Computed values

| Formula | Symmetry | System | Method | Remark | Result | experimental value |
|---|---|---|---|---|---|---|
| CaZrN<sub>2</sub> | R-3m, No. 166 | - | PBEsol on HSE06 bands + spin-orbit coupling | doubtful | direction-averaged μ<sub>e</sub> at 300 K 312.4 cm² V⁻¹ s⁻¹; 300 K electron mobility parallel to the basal plane 319.7 cm² V⁻¹ s⁻¹; electron mobility (∥ c, 300 K) 297.8 cm² V⁻¹ s⁻¹; mean electron mobility in the plane of strain at 300 K 319.7 cm² V⁻¹ s⁻¹; electron mobility perpendicular to the strained plane at 300 K 297.8 cm² V⁻¹ s⁻¹; orientation-averaged mobility of holes at 300 K 160.8 cm² V⁻¹ s⁻¹ | - |
| ZnSiP<sub>2</sub> (zinc silicon diphosphide) | P-4m2, No. 115 | - | PBEsol on HSE06 bands + spin-orbit coupling | doubtful | direction-averaged μ<sub>e</sub> at 300 K 235.1 cm² V⁻¹ s⁻¹; 300 K electron mobility parallel to the basal plane 333.9 cm² V⁻¹ s⁻¹; electron mobility (∥ c, 300 K) 37.42 cm² V⁻¹ s⁻¹; orientation-averaged mobility of holes at 300 K 273.4 cm² V⁻¹ s⁻¹; hole mobility in the ab plane at 300 K 267.1 cm² V⁻¹ s⁻¹; μ<sub>h</sub>,c (300 K) 286.0 cm² V⁻¹ s⁻¹ | ZnSiP2 (I-42d): electron mobility = 100 cm²/(V s) (n-type, 1e17-1e18 cm-3), hole mobility = 25 cm²/(V s) (295 K); ZnSiP2 (chalcopyrite, I-42d): electron mobility = 100 cm²/(V s) |
| alpha-silver gallate | - | biaxially strained by -1% in the (0001) plane | PBEsol on HSE06 bands + spin-orbit coupling | - | direction-averaged μ<sub>e</sub> at 300 K 244.8 cm² V⁻¹ s⁻¹; mean electron mobility in the plane of strain at 300 K 183.9 cm² V⁻¹ s⁻¹; electron mobility perpendicular to the strained plane at 300 K 366.8 cm² V⁻¹ s⁻¹; orientation-averaged mobility of holes at 300 K 31.99 cm² V⁻¹ s⁻¹; 300 K average hole mobility in the plane of the applied strain 32.37 cm² V⁻¹ s⁻¹; μ<sub>h</sub>,⊥ (⊥ to strained plane, T = 300 K) 31.23 cm² V⁻¹ s⁻¹ | - |
| GaAlSb2 | R3m | - | PBEsol on HSE06 bands + spin-orbit coupling | - | direction-averaged μ<sub>e</sub> at 300 K 10410 cm² V⁻¹ s⁻¹; 300 K electron mobility parallel to the basal plane 11450 cm² V⁻¹ s⁻¹; electron mobility (∥ c, 300 K) 8340 cm² V⁻¹ s⁻¹ | Al0.5Ga0.5Sb (alloy, F-43m): electron mobility = 119 cm²/(V s) (film, 4.1e+17 carriers per cm³, 300 K, Hall mobility, n-type, Te-doped, in the dark) |
| SrMg<sub>2</sub>AsSb | P3m1, No. 156 | - | PBEsol on HSE06 bands + spin-orbit coupling | - | direction-averaged μ<sub>e</sub> at 300 K 85.15 cm² V⁻¹ s⁻¹; 300 K electron mobility parallel to the basal plane 113.6 cm² V⁻¹ s⁻¹; electron mobility (∥ c, 300 K) 28.25 cm² V⁻¹ s⁻¹; orientation-averaged mobility of holes at 300 K 137.7 cm² V⁻¹ s⁻¹; hole mobility in the ab plane at 300 K 175.5 cm² V⁻¹ s⁻¹; μ<sub>h</sub>,c (300 K) 61.92 cm² V⁻¹ s⁻¹ | - |
| ScGaAlN3 | I4mm | -1.6% uniaxial strain along [001] | PBEsol on HSE06 bands + spin-orbit coupling | - | direction-averaged μ<sub>e</sub> at 300 K 151.9 cm² V⁻¹ s⁻¹; electron mobility along the stress direction at 300 K 2.057 cm² V⁻¹ s⁻¹; average μ<sub>e</sub> perpendicular to the stress direction at T = 300 K 226.8 cm² V⁻¹ s⁻¹; orientation-averaged mobility of holes at 300 K 115.4 cm² V⁻¹ s⁻¹; 300 K mobility of holes in the loading direction 66.55 cm² V⁻¹ s⁻¹; mean hole mobility transverse to the applied stress at 300 K 139.8 cm² V⁻¹ s⁻¹ | - |
| B3 aluminum monophosphide | - | biaxially strained by +0.5% in the (110) plane | PBEsol on HSE06 bands + spin-orbit coupling | - | direction-averaged μ<sub>e</sub> at 300 K 533.9 cm² V⁻¹ s⁻¹; mean electron mobility in the plane of strain at 300 K 556.3 cm² V⁻¹ s⁻¹; electron mobility perpendicular to the strained plane at 300 K 488.9 cm² V⁻¹ s⁻¹; orientation-averaged mobility of holes at 300 K 137.6 cm² V⁻¹ s⁻¹; 300 K average hole mobility in the plane of the applied strain 81.09 cm² V⁻¹ s⁻¹; μ<sub>h</sub>,⊥ (⊥ to strained plane, T = 300 K) 250.5 cm² V⁻¹ s⁻¹ | unstrained AlP (zincblende, F-43m): electron mobility = 80 cm²/(V s) (300 K, intrinsic) |
| AlBN<sub>2</sub> | Pc, No. 7 | +1.5% uniaxial deformation along [001] | PBEsol on HSE06 bands + spin-orbit coupling | - | direction-averaged μ<sub>e</sub> at 300 K 226.7 cm² V⁻¹ s⁻¹; electron mobility along the stress direction at 300 K 299.9 cm² V⁻¹ s⁻¹; average μ<sub>e</sub> perpendicular to the stress direction at T = 300 K 190.1 cm² V⁻¹ s⁻¹ | - |
| MgZrN<sub>2</sub> | I4<sub>1</sub>/amd, No. 141 | biaxially strained by -2% in the (001) plane | PBEsol on HSE06 bands + spin-orbit coupling | - | direction-averaged μ<sub>e</sub> at 300 K 466.1 cm² V⁻¹ s⁻¹; mean electron mobility in the plane of strain at 300 K 640.3 cm² V⁻¹ s⁻¹; electron mobility perpendicular to the strained plane at 300 K 117.6 cm² V⁻¹ s⁻¹; orientation-averaged mobility of holes at 300 K 162.9 cm² V⁻¹ s⁻¹; 300 K average hole mobility in the plane of the applied strain 212.4 cm² V⁻¹ s⁻¹; μ<sub>h</sub>,⊥ (⊥ to strained plane, T = 300 K) 63.81 cm² V⁻¹ s⁻¹ | - |
| layered hexagonal MgMoN<sub>2</sub> | - | - | PBEsol on HSE06 bands + spin-orbit coupling | - | direction-averaged μ<sub>e</sub> at 300 K 152.7 cm² V⁻¹ s⁻¹; 300 K electron mobility parallel to the basal plane 229.0 cm² V⁻¹ s⁻¹; electron mobility (∥ c, 300 K) 0.007 cm² V⁻¹ s⁻¹; mean electron mobility in the plane of strain at 300 K 229.0 cm² V⁻¹ s⁻¹; electron mobility perpendicular to the strained plane at 300 K 0.007 cm² V⁻¹ s⁻¹; orientation-averaged mobility of holes at 300 K 498.4 cm² V⁻¹ s⁻¹ | - |
| zinc-blende MgSe | F-43m | +2% biaxial strain in the (110) plane | PBEsol on HSE06 bands + spin-orbit coupling | - | direction-averaged μ<sub>e</sub> at 300 K 301.7 cm² V⁻¹ s⁻¹; mean electron mobility in the plane of strain at 300 K 307.9 cm² V⁻¹ s⁻¹; electron mobility perpendicular to the strained plane at 300 K 289.4 cm² V⁻¹ s⁻¹; orientation-averaged mobility of holes at 300 K 24.44 cm² V⁻¹ s⁻¹; 300 K average hole mobility in the plane of the applied strain 12.07 cm² V⁻¹ s⁻¹; μ<sub>h</sub>,⊥ (⊥ to strained plane, T = 300 K) 49.18 cm² V⁻¹ s⁻¹ | - |
| ordered Si<sub>0.5</sub>Ge<sub>0.5</sub> | R-3m, No. 166 | biaxially strained by +0.75% in the (0001) plane | PBEsol on HSE06 bands + spin-orbit coupling | - | direction-averaged μ<sub>e</sub> at 300 K 930.3 cm² V⁻¹ s⁻¹; mean electron mobility in the plane of strain at 300 K 979.0 cm² V⁻¹ s⁻¹; electron mobility perpendicular to the strained plane at 300 K 832.8 cm² V⁻¹ s⁻¹ | - |
| rutile tin(IV) oxide | - | -3% uniaxial deformation along [001] | PBEsol on HSE06 bands + spin-orbit coupling | - | direction-averaged μ<sub>e</sub> at 300 K 331.7 cm² V⁻¹ s⁻¹; electron mobility along the stress direction at 300 K 426.7 cm² V⁻¹ s⁻¹; average μ<sub>e</sub> perpendicular to the stress direction at T = 300 K 284.2 cm² V⁻¹ s⁻¹ | unstrained SnO2 (P42/mnm): electron mobility = 260 cm²/(V s) |
| 4H-stannic sulfide | - | -3.6% uniaxial deformation along [11-20] | PBEsol on HSE06 bands + spin-orbit coupling | - | direction-averaged μ<sub>e</sub> at 300 K 105.5 cm² V⁻¹ s⁻¹; electron mobility along the stress direction at 300 K 96.96 cm² V⁻¹ s⁻¹; average μ<sub>e</sub> perpendicular to the stress direction at T = 300 K 109.7 cm² V⁻¹ s⁻¹; orientation-averaged mobility of holes at 300 K 36.41 cm² V⁻¹ s⁻¹; 300 K mobility of holes in the loading direction 85.34 cm² V⁻¹ s⁻¹; mean hole mobility transverse to the applied stress at 300 K 11.95 cm² V⁻¹ s⁻¹ | SnS2 (P-3m1): electron mobility = 46 cm²/(V s) (single crystal, 298 K, n-type, vapor transport, annealed 500 C in <1 atm sulfur) |
| PNO | I212121 | -1% biaxial strain in the (010) plane | PBEsol on HSE06 bands + spin-orbit coupling | - | direction-averaged μ<sub>e</sub> at 300 K 109.2 cm² V⁻¹ s⁻¹; mean electron mobility in the plane of strain at 300 K 101.1 cm² V⁻¹ s⁻¹; electron mobility perpendicular to the strained plane at 300 K 125.3 cm² V⁻¹ s⁻¹ | - |
| ScIn<sub>2</sub>N<sub>3</sub> | P-3m1, No. 164 | biaxially strained by -2.25% in the (0001) plane | PBEsol on HSE06 bands + spin-orbit coupling | - | direction-averaged μ<sub>e</sub> at 300 K 1288 cm² V⁻¹ s⁻¹; mean electron mobility in the plane of strain at 300 K 1238 cm² V⁻¹ s⁻¹; electron mobility perpendicular to the strained plane at 300 K 1388 cm² V⁻¹ s⁻¹; orientation-averaged mobility of holes at 300 K 155.2 cm² V⁻¹ s⁻¹; 300 K average hole mobility in the plane of the applied strain 205.5 cm² V⁻¹ s⁻¹; μ<sub>h</sub>,⊥ (⊥ to strained plane, T = 300 K) 54.78 cm² V⁻¹ s⁻¹ | - |
| InB<sub>3</sub>N<sub>4</sub> | Cm, No. 8 | biaxially strained by +0.5% in the (001) plane | PBEsol on HSE06 bands + spin-orbit coupling | - | direction-averaged μ<sub>e</sub> at 300 K 115.8 cm² V⁻¹ s⁻¹; mean electron mobility in the plane of strain at 300 K 89.28 cm² V⁻¹ s⁻¹; electron mobility perpendicular to the strained plane at 300 K 169.0 cm² V⁻¹ s⁻¹; orientation-averaged mobility of holes at 300 K 13.52 cm² V⁻¹ s⁻¹; 300 K average hole mobility in the plane of the applied strain 18.65 cm² V⁻¹ s⁻¹; μ<sub>h</sub>,⊥ (⊥ to strained plane, T = 300 K) 3.260 cm² V⁻¹ s⁻¹ | - |
| ordered Ga<sub>0.5</sub>Al<sub>0.5</sub>N | R-3m, No. 166 | - | PBEsol on HSE06 bands + spin-orbit coupling | - | direction-averaged μ<sub>e</sub> at 300 K 554.0 cm² V⁻¹ s⁻¹; 300 K electron mobility parallel to the basal plane 569.8 cm² V⁻¹ s⁻¹; electron mobility (∥ c, 300 K) 522.5 cm² V⁻¹ s⁻¹; electron mobility along the stress direction at 300 K 522.5 cm² V⁻¹ s⁻¹; average μ<sub>e</sub> perpendicular to the stress direction at T = 300 K 569.8 cm² V⁻¹ s⁻¹; orientation-averaged mobility of holes at 300 K 34.10 cm² V⁻¹ s⁻¹ | Ga0.5Al0.5N (alloy, P63mc): electron mobility = 33.6 cm²/(V s) (film, doped, 1.4e+18 carriers per cm³, 295 K, Hall mobility, van der Pauw Hall effect); Ga0.5Al0.5N (alloy, wurtzite, P63mc): hole mobility = 2.7 cm²/(V s) (film, 2.2e+17 carriers per cm³, p-type, Mg-doped, on AlN/sapphire template) |
| Al<sub>3</sub>PSb<sub>2</sub> | I-4m2, No. 119 | biaxially strained by -1.5% in the (001) plane | PBEsol on HSE06 bands + spin-orbit coupling | - | direction-averaged μ<sub>e</sub> at 300 K 876.5 cm² V⁻¹ s⁻¹; mean electron mobility in the plane of strain at 300 K 957.0 cm² V⁻¹ s⁻¹; electron mobility perpendicular to the strained plane at 300 K 715.4 cm² V⁻¹ s⁻¹; orientation-averaged mobility of holes at 300 K 1045 cm² V⁻¹ s⁻¹; 300 K average hole mobility in the plane of the applied strain 1241 cm² V⁻¹ s⁻¹; μ<sub>h</sub>,⊥ (⊥ to strained plane, T = 300 K) 652.3 cm² V⁻¹ s⁻¹ | - |
| Y2O2Se | P-3m1 | +2.4% biaxial strain in the (0001) plane | PBEsol on HSE06 bands + spin-orbit coupling | - | direction-averaged μ<sub>e</sub> at 300 K 40.43 cm² V⁻¹ s⁻¹; mean electron mobility in the plane of strain at 300 K 42.16 cm² V⁻¹ s⁻¹; electron mobility perpendicular to the strained plane at 300 K 36.97 cm² V⁻¹ s⁻¹ | - |
| InAl2N3 | I-4m2 | +1% biaxial strain in the (001) plane | PBEsol on HSE06 bands + spin-orbit coupling | - | direction-averaged μ<sub>e</sub> at 300 K 808.0 cm² V⁻¹ s⁻¹; mean electron mobility in the plane of strain at 300 K 767.1 cm² V⁻¹ s⁻¹; electron mobility perpendicular to the strained plane at 300 K 889.9 cm² V⁻¹ s⁻¹; orientation-averaged mobility of holes at 300 K 21.80 cm² V⁻¹ s⁻¹; 300 K average hole mobility in the plane of the applied strain 22.50 cm² V⁻¹ s⁻¹; μ<sub>h</sub>,⊥ (⊥ to strained plane, T = 300 K) 20.40 cm² V⁻¹ s⁻¹ | - |
| BeAl<sub>2</sub>SiN<sub>4</sub> | I-42m, No. 121 | - | PBEsol on HSE06 bands + spin-orbit coupling | - | direction-averaged μ<sub>e</sub> at 300 K 827.1 cm² V⁻¹ s⁻¹; 300 K electron mobility parallel to the basal plane 935.2 cm² V⁻¹ s⁻¹; electron mobility (∥ c, 300 K) 611.0 cm² V⁻¹ s⁻¹; orientation-averaged mobility of holes at 300 K 33.85 cm² V⁻¹ s⁻¹; hole mobility in the ab plane at 300 K 34.06 cm² V⁻¹ s⁻¹; μ<sub>h</sub>,c (300 K) 33.43 cm² V⁻¹ s⁻¹ | - |
| Ca<sub>4</sub>PBiO | I4mm, No. 107 | - | PBEsol on HSE06 bands + spin-orbit coupling | - | direction-averaged μ<sub>e</sub> at 300 K 115.1 cm² V⁻¹ s⁻¹; 300 K electron mobility parallel to the basal plane 144.1 cm² V⁻¹ s⁻¹; electron mobility (∥ c, 300 K) 57.04 cm² V⁻¹ s⁻¹; orientation-averaged mobility of holes at 300 K 101.8 cm² V⁻¹ s⁻¹; hole mobility in the ab plane at 300 K 136.2 cm² V⁻¹ s⁻¹; μ<sub>h</sub>,c (300 K) 33.06 cm² V⁻¹ s⁻¹ | - |
| NaBiSSe | R3m | - | PBEsol on HSE06 bands + spin-orbit coupling | - | direction-averaged μ<sub>e</sub> at 300 K 98.18 cm² V⁻¹ s⁻¹; 300 K electron mobility parallel to the basal plane 128.5 cm² V⁻¹ s⁻¹; electron mobility (∥ c, 300 K) 37.51 cm² V⁻¹ s⁻¹ | - |
| ordered Mg<sub>0.75</sub>Zn<sub>0.25</sub>O | C2/m, No. 12 | biaxially strained by -0.8% in the (010) plane | PBEsol on HSE06 bands + spin-orbit coupling | - | direction-averaged μ<sub>e</sub> at 300 K 241.6 cm² V⁻¹ s⁻¹; mean electron mobility in the plane of strain at 300 K 247.2 cm² V⁻¹ s⁻¹; electron mobility perpendicular to the strained plane at 300 K 230.5 cm² V⁻¹ s⁻¹ | - |
| BeOsSi | I4mm, No. 107 | - | PBEsol on HSE06 bands + spin-orbit coupling | - | direction-averaged μ<sub>e</sub> at 300 K 222.5 cm² V⁻¹ s⁻¹; 300 K electron mobility parallel to the basal plane 170.5 cm² V⁻¹ s⁻¹; electron mobility (∥ c, 300 K) 326.4 cm² V⁻¹ s⁻¹; orientation-averaged mobility of holes at 300 K 572.9 cm² V⁻¹ s⁻¹; hole mobility in the ab plane at 300 K 408.4 cm² V⁻¹ s⁻¹; μ<sub>h</sub>,c (300 K) 902.1 cm² V⁻¹ s⁻¹ | - |
| 3C-carborundum | - | biaxially strained by +0.5% in the (111) plane | PBEsol on HSE06 bands + spin-orbit coupling | - | direction-averaged μ<sub>e</sub> at 300 K 2084 cm² V⁻¹ s⁻¹; mean electron mobility in the plane of strain at 300 K 2103 cm² V⁻¹ s⁻¹; electron mobility perpendicular to the strained plane at 300 K 2044 cm² V⁻¹ s⁻¹; orientation-averaged mobility of holes at 300 K 226.2 cm² V⁻¹ s⁻¹; 300 K average hole mobility in the plane of the applied strain 115.4 cm² V⁻¹ s⁻¹; μ<sub>h</sub>,⊥ (⊥ to strained plane, T = 300 K) 448.0 cm² V⁻¹ s⁻¹ | SiC (3C, F-43m): hole mobility = 100 cm²/(V s) (298 K, low doping); unstrained SiC (β, F-43m): electron mobility = 0.1 m²/(V s) (300 K, intrinsic) |
| Ga<sub>3</sub>AlN<sub>3</sub>P | R3m, No. 160 | - | PBEsol on HSE06 bands + spin-orbit coupling | - | direction-averaged μ<sub>e</sub> at 300 K 1132 cm² V⁻¹ s⁻¹; 300 K electron mobility parallel to the basal plane 1078 cm² V⁻¹ s⁻¹; electron mobility (∥ c, 300 K) 1241 cm² V⁻¹ s⁻¹; mean electron mobility in the plane of strain at 300 K 1078 cm² V⁻¹ s⁻¹; electron mobility perpendicular to the strained plane at 300 K 1241 cm² V⁻¹ s⁻¹; orientation-averaged mobility of holes at 300 K 74.79 cm² V⁻¹ s⁻¹ | - |
| TiRuAl<sub>2</sub> | F-43m, No. 216 | biaxially strained by +2.4% in the (001) plane | PBEsol on HSE06 bands + spin-orbit coupling | - | direction-averaged μ<sub>e</sub> at 300 K 73.40 cm² V⁻¹ s⁻¹; mean electron mobility in the plane of strain at 300 K 83.52 cm² V⁻¹ s⁻¹; electron mobility perpendicular to the strained plane at 300 K 53.16 cm² V⁻¹ s⁻¹ | - |
| Be2SSe | P-4m2 | -1.6% uniaxial strain along [110] | PBEsol on HSE06 bands + spin-orbit coupling | - | direction-averaged μ<sub>e</sub> at 300 K 662.6 cm² V⁻¹ s⁻¹; electron mobility along the stress direction at 300 K 497.2 cm² V⁻¹ s⁻¹; average μ<sub>e</sub> perpendicular to the stress direction at T = 300 K 745.3 cm² V⁻¹ s⁻¹; orientation-averaged mobility of holes at 300 K 307.2 cm² V⁻¹ s⁻¹; 300 K mobility of holes in the loading direction 344.8 cm² V⁻¹ s⁻¹; mean hole mobility transverse to the applied stress at 300 K 288.4 cm² V⁻¹ s⁻¹ | - |
| Al<sub>4</sub>NP<sub>3</sub> | Amm2, No. 38 | - | PBEsol on HSE06 bands + spin-orbit coupling | - | direction-averaged μ<sub>e</sub> at 300 K 625.7 cm² V⁻¹ s⁻¹; orientation-averaged mobility of holes at 300 K 93.41 cm² V⁻¹ s⁻¹ | - |
| GaSb (gallium(III) antimonide) | - | strained +1.5% in shear between [110] and [001] | PBEsol on HSE06 bands + spin-orbit coupling | - | direction-averaged μ<sub>e</sub> at 300 K 45320 cm² V⁻¹ s⁻¹; orientation-averaged mobility of holes at 300 K 1682 cm² V⁻¹ s⁻¹ | unstrained GaSb (F-43m): electron mobility = 5000 cm²/(V s) (295 K); unstrained GaSb (cubic, F-43m): hole mobility = 1400 cm²/(V s) (300 K) |